Simulation summary

WMo<sub>2</sub>CrN<sub>4</sub> (tungsten molybdenum chromium nitride) [P3m1, no. 156], -1.5% equibiaxial strain in (0001), other strain components zero
functional: LDA (VWN)
remark: doubtful
near-Fermi-level density of states (DOS, window half-width ≈ 0.2 eV): 0.476 states/eV per atom

gold diantimonide [Fm-3m, no. 225]
functional: LDA (VWN)+SOC
remark: doubtful
near-Fermi-level density of states (DOS, window half-width ≈ 0.2 eV): 0.314 states/eV per atom
mean carrier speed at the Fermi energy: 10.97 10⁵ m/s

BiInTe<sub>3</sub> (bismuth indium telluride), ultrathin sheet
functional: DFT (PBE)
remark: doubtful
ionization energy: 5.26 eV

zinc-blende boron phosphide
functional: DFT (PBEsol)
cell length a: 4.523 angstrom
mass per unit volume: 3.000 g cm⁻³
mean nearest-neighbour distance: 1.958 angstrom
minimum distance from B to any other atom: 1.958 angstrom
measured: a = 4.538 Å, density 2.9 g/cm³

InGaAl4N6 [Cm, no. 8]
functional: PET-MAD-S 1.6 (machine-learned potential)
remark: without LO-TO splitting
highest Γ-point phonon frequency: 815 cm-1

trigonal tellurium [P3<sub>1</sub>21, no. 152]
functional: MS2
volume: 32.7 Å^3/atom
measured: volume 33.94 Å³/atom (diffraction)

TiTaSi<sub>2</sub> (titanium tantalum silicide) [P-6m2, no. 187]
functional: MACE-MPA-0 (machine-learned potential)
B<sub>0</sub>: 122 GPa

Au1 S2 Sb1 [C2/m, no. 12], at a pressure of 1.5 GPa
functional: DFT (PBE)
largest Au–ligand distance in the first coordination shell: 2.585 angstrom
volume strain ε<sub>V</sub>: -3.284 %

Ca-Mg-Sc compound CaMg<sub>4</sub>Sc [F-43m, no. 216]
functional: DFT (PBEsol)
mass per unit volume: 2.012 g cm⁻³
mean nearest-neighbour distance: 3.143 angstrom
cell length a: 8.442 angstrom
⟨d<sub>NN</sub>⟩ (Sc site, 16-fold coordination): 3.537 angstrom

gallium(II) telluride, ultrathin sheet, uniaxial strain ε<sub>yy</sub> = +3%, y in-plane and ⊥ shortest lattice vector
functional: DFT (PBEsol)
mean nearest-neighbour distance: 2.555 angstrom
out-of-plane distance between the outermost atoms: 4.945 angstrom
shortest Te–neighbor distance in the first coordination shell: 2.671 angstrom
largest Te–ligand distance in the first coordination shell: 2.692 angstrom
transverse in-plane strain ε<sub>trans</sub>: -0.578 %

wurtzite magnesia [P6<sub>3</sub>mc, no. 186], uniaxial strain ε = +0.8% along [0001]
functional: DFT (r2SCAN)
volume: 11.8 Å^3/atom
measured: unstrained MgO (Fm-3m): volume 9.34 Å³/atom (296 K, diffraction)

B1 C3 Co1 Sc3 [Cm, no. 8]
functional: DFT (LDA)
near-Fermi-level density of states (DOS, window half-width ≈ 0.2 eV): 0.459 states/eV per atom

YZn<sub>3</sub>C<sub>2</sub> (yttrium zinc carbide) [P6/mmm, no. 191]
functional: DFT (PBEsol)
E<sub>form</sub>: 0.59 eV/atom

Ta-Pt compound TaPt<sub>3</sub> [Pm-3m, no. 221]
functional: MACE-MPA-0 (machine-learned potential)
polycrystalline P-wave velocity: 4.079 km s⁻¹
isotropic aggregate V<sub>S</sub>: 1.841 km s⁻¹
Debye temperature from elastic wave velocities: 246.0 K

Sc<sub>2</sub>GaAl<sub>3</sub>N<sub>6</sub> (scandium gallium aluminum nitride) [Cm, no. 8]
functional: DFT (PBE)
E<sub>form</sub>: -1.13 eV/atom

BaSrRu<sub>2</sub>O<sub>6</sub> (barium strontium ruthenium oxide) [Amm2, no. 38], under +4.5% shear between [001] and [010]
functional: DFT (PBEsol)
near-Fermi-level density of states (DOS, window half-width ≈ 0.2 eV): 0.601 states/eV per atom
energy difference ΔE with respect to the unstrained lattice: 6.109 meV per atom
stress in shear: 3.408 GPa

Bi1 S3 Sb1 [R3m, no. 160]
functional: PBE+D3
volume: 25.2 Å^3/atom

HfTaTi2Si4 [Pmmm]
functional: PET-OMat-S (machine-learned potential)
E<sub>form</sub>: -0.42 eV/atom

Pb4GeSn3 [P2]
functional: DFT (LDA)
near-Fermi-level density of states (DOS, window half-width ≈ 0.2 eV): 0.126 states/eV per atom

SrFe4Sb12 [Im-3]
functional: PET-OMat-S (machine-learned potential)
volume: 22.9 Å^3/atom

1T-titanium ditelluride [P-3m1, no. 164]
functional: LDA+SOC
near-Fermi-level density of states (DOS, window half-width ≈ 0.2 eV): 0.506 states/eV per atom
mean carrier speed at the Fermi energy: 4.314 10⁵ m/s

Lu<sub>2</sub>YSc<sub>3</sub>O<sub>9</sub> (lutetium yttrium scandium oxide) [P3m1, no. 156], -3% biaxial strain parallel to (0001)
functional: DFT (PBEsol)
volume: 11.5 Å^3/atom

MgH2TeO5 [C2/c]
functional: DFT (PBEsol)
volume: 11.8 Å^3/atom

Ge1 In2 Te4 [R-3m, no. 166]
functional: DFT (LDA)
near-Fermi-level density of states (DOS, window half-width ≈ 0.2 eV): 0.529 states/eV per atom